Calculated properties

PdNi2Al [P4/mmm] by r²SCAN+SOC -> magnetic moment per atom 0.20 Bohr magnetons per atom
V3Se2 [I4/mmm] by SCAN+rVV10 -> heat of formation -0.59 eV atom⁻¹
Co4Ge [I4/m] by DFT-PBEsol -> magnetic moment per atom 0.91 Bohr magnetons per atom
Pb3ZnSTe3 [R3m], on the lattice of Pb3CdSTe3 by hybrid DFT (HSE06) (remark: doubtful: the cells may differ in a second way, such as a distortion that only some of them made, so their differences needn't come from the stated change) -> calculated bandgap 0.71 eV
BaCu2Bi2 [P4/nmm] by hybrid DFT (HSE06) -> V/N 25.8 A^3/atom
FeSbS [Pmn2_1] by hybrid DFT (HSE06) (remark: doubtful) -> V/N 17.5 A^3/atom; vs measured: FeSbS (P21/c): volume 16.59 Å³/atom (diffraction)
BaZnO2 (barium zinc oxide) [Cmcm], biaxial ε∥ = +2%, (010) plane by DFT-PBEsol -> calculated minimum direct band gap 2.175 eV
PbNb2O6 [C2/m], +3% biaxial strain in the (001) plane by r²SCAN+rVV10 -> V/N 15.1 A^3/atom; vs measured: unstrained PbNb2O6 (R3m): volume 13.62 Å³/atom (diffraction)
ordered Si0.5Ge0.125Sn0.375 [R3m], biaxial ε∥ = -1%, (0001) plane by PET-OMAD-S (machine-learned potential) -> lowest ω_opt(Γ) (< 0 if imaginary) 19.90 cm⁻¹
LuScAs2O8 [I-4m2] by TASK (remark: doubtful) -> orientationally averaged effective hole mass (harmonic average) 3.841 m_e
ordered LiScSe1.5Te0.5 [C2] by PET-MAD-S 1.6 (machine-learned potential) -> V/N 28.2 A^3/atom
CdZnSeTe [I212121], at 8 GPa by hybrid DFT (HSE06) -> unit cell dimension a 5.927 Å, b-axis lattice constant 5.943 Å, cell length c 11.58 Å, calculated density 6.259 g cm⁻³, average nearest-neighbour interatomic distance 2.477 Å, shortest Cd nearest-neighbour distance 2.585 Å